Calculations on orthorhombic Ir5La2B4 (Fmmm, orthorhombic) with the RPA on the volume (on r2SCAN's orbitals) yield a V_RPA of 14.48 Å³ per atom.
With the RPA on the volume (on r2SCAN's orbitals), we obtain for tetragonal AlMn3 (I4/mmm, tetragonal) a V_RPA of 13.02 Å³ per atom.
Calculations on Mg8ZnN6 (Fmmm) with the RPA on the volume (on r2SCAN's orbitals) yield a V_RPA of 16.48 Å³ per atom.
With the RPA on the volume (on r2SCAN's orbitals), we obtain for rhombohedral TaCuO3 (R-3c, rhombohedral) a V_RPA of 11.01 Å³ per atom.
Calculations on rhombohedral K2TiO6H6 (R-3, rhombohedral) with the RPA on the volume (on r2SCAN's orbitals) yield a V_RPA of 10.06 Å³ per atom.
With the RPA on the volume (on r2SCAN's orbitals), we obtain for monoclinic sodium yttrium chloride a V_RPA of 24.24 Å³ per atom. In experiments on it, the volume is 25.23 Å³/atom (293 K, diffraction).
With the RPA on the volume (on r2SCAN's orbitals), we obtain for KCuZnTe2 (I-4m2) a V_RPA of 27.09 Å³ per atom.
With the RPA on the volume (on r2SCAN's orbitals), we obtain for orthorhombic PbCu2Th2 (Cmmm, orthorhombic) a V_RPA of 23.24 Å³ per atom.